Simulation summary

alpha-mercuric sulfide, Se on the Hg site, sublattice concentration 1/12 by rVV10 -> energy of substitution 1.5 eV
germania (GeO2) (#62) by GW (G0W0@r2SCAN) -> calculated energy gap 5.7 eV [experiment: GeO2 (rutile, P42/mnm): band gap = 4.68 eV (10 K, optical absorption)]
KTO (KTaO3) (#15), neutral Ta-site vacancy (6-fold site), supercell size: 40 atoms by r²SCAN -> average nearest-neighbor outward relaxation at the defect site 0.372 Å, largest displacement of a host atom 0.783 Å
Y2La2Ge2O(100) surface (#139), thickness t = 9.1 Å by PBEsol -> electronic density of states near the Fermi level (within about 0.2 eV) 1.002 states/eV per atom
IrPtGe2 (P21/m), (001) surface, 12.4 Å film by PBEsol -> specific surface energy 1.7 J/m2
Ag4Au5Pt(101) surface (#123), thickness t = 11.3 Å by EAM (force field) -> specific surface energy 1.2 J/m2
Ga2CuIr2MnTi2 (#115), neutral antisite Ir on the Cu sublattice, vs. pure elements, 32 atoms/cell by HSE06 (remark: doubtful: it includes the strain energy of another functional's geometry) -> formation energy E_f -1.3 eV
Ga4Sc3Ge2(10-10) surface (#189), thickness t = 17.8 Å by PBEsol -> electron work function 3.6 eV